In the lab, Sr2TiO4 (I4/mmm) shows a band gap of 3.52 eV (powder, 295 K, diffuse reflectance).
Task: estimate the DSH result for Ruddlesden-Popper strontium orthotitanate (I4/mmm).
Answer: computed largest energy gap near the Fermi level 4.878 eV and computed energy of the lowest unoccupied state relative to the highest occupied state 4.878 eV

Task: estimate the HSE06 result for Sr2Ca2MgZn3 (Fmmm).
Answer: computed bandgap energy 0.0 eV

Task: estimate the r2SCAN+rVV10+SOC result for a neutral C interstitial defect in Sc4Ru3Co (I4/mmm) (32-atom host supercell, chemical potentials taken from the elemental phases) (remark: doubtful: it includes the strain energy of another functional's geometry).
Answer: energy of formation -0.2 eV

Q: What does PET-MAD-S 1.6 (machine-learned potential) give for a neutral Pd vacancy (4-fold site) in SrPd2GaSn (P4/nmm) (30-atom host supercell, chemical potentials taken from the elemental phases)?
A: The energy of formation is 1.1 eV.

Task: estimate the r2SCAN result for MnFe3Ni2 (P4mm) (remark: doubtful: it relaxed to a cell whose proportions differ from the given one's by over 8%).
Answer: density of states N(E) averaged over approximately EF ± 0.4 eV 0.746 states/eV per atom, spin polarization near the Fermi level -64.28 %, second-order elastic constant C11 183.4 GPa, second-order elastic constant C12 178.9 GPa, second-order elastic constant C13 147.8 GPa and second-order elastic constant C33 142.9 GPa

Task: estimate the PBEsol result for Hf substituting for Ba (6-fold site) in Ba5Co5O14 (P-3m1) (1 in 5).
Answer: substitution energy E_sub -1.8 eV

Q: What does PET-OMat-S (machine-learned potential) give for Ba4Co3NiGa8 (Cm)?
A: The mean atomic volume is 22 Å³/atom.

Task: estimate the LDA result for the (101) surface of Ag7Cu3 (P4/mmm) (film 8.5 angstroms in thickness) (remark: doubtful: it includes the strain energy of another functional's geometry).
Answer: E_surf 1.5 J/m^2

Task: estimate the r2SCAN result for In substituting for Nb in Li2NbO3 (C2/m) (1 out of 6).
Answer: substitution energy E_sub 2.7 eV

Q: What does PBEsol+DMFT give for the (110) surface of Fe5Sb4 (I4/m) (film 6.5 angstroms in thickness)?
A: The largest screened d-shell local moment in the paramagnetic phase is 1.759 μ_B and the maximum instantaneous local moment of a d shell is 2.274 μ_B.

Q: What does SOGGA give for the (0001) surface of Ti6Sn2O (P-3m1) (18.9 Å film)?
A: The electron work function is 4.3 eV.

Q: What does r2SCAN give for the (11-20) surface of KGeO6I (P312) (film 5.0 angstroms in thickness)?
A: The E_surf is 0.8 J/m^2.

Task: estimate the r2SCAN+rVV10 result for the (110) surface of magnesium metasilicate post-perovskite (film 7.7 angstroms in thickness).
Answer: E_surf 2.1 J/m^2

Q: What does rev-vdW-DF2 give for Pd substituting for Ag in Ca2AgSi3 (Fmmm) (1 out of 4)?
A: The density of states N(E) averaged over approximately EF ± 0.4 eV is 0.250 states/eV per atom.

Task: estimate the MS-PBEl result for Al substituting for Ni in Mg2Ni3B (R-3m) (1 in 12).
Answer: density of states N(E) averaged over approximately EF ± 0.4 eV 0.389 states/eV per atom

Task: estimate the optB88-vdW result for a 2D sheet of AsSe2 (C2/m) (1L).
Answer: hole effective mass (harmonic mean over directions) 0.250 m_0